{"compound": "Pd2Pt2GeSi3", "space_group": "Pm", "method": "RPBE", "theoretical bandgap [eV]": 0.00}
{"compound": "monoclinic In2Sc3GaN6", "space_group": "Cm", "method": "PBEsol", "theoretical bandgap [eV]": 1.97}
{"compound": "Mg2Si", "space_group": "Fm-3m", "system": "(111) surface, 14.6 Å film", "observed": "bulk Mg2Si (antifluorite, Fm-3m): band gap 0.77 eV (0 K)", "method": "HSE06@PBE", "theoretical bandgap [eV]": 0.89}
{"compound": "monoclinic InGa3P4", "space_group": "Cm", "method": "GLLB-SC", "theoretical bandgap [eV]": 1.71}
{"compound": "monoclinic AlB3N2P2(010) slab", "space_group": "Cm", "system": "7.6 Å thick layer", "method": "PBE+D3", "theoretical bandgap [eV]": 0.88}
{"compound": "CrBr3", "system": "freestanding sheet", "method": "HSE06", "theoretical bandgap [eV]": 3.04}
{"compound": "wurtzite InN", "space_group": "P63mc", "observed": "band gap 0.69 eV (wurtzite, 0 K)", "method": "HSE06", "theoretical bandgap [eV]": 0.73}
{"compound": "orthorhombic InS(001) slab", "system": "7.9 Å thick layer", "observed": "bulk InS (orthorhombic, Pnnm): band gap 2.11 eV (single crystal, 10 K, optical absorption)", "method": "LDA", "theoretical bandgap [eV]": 1.16}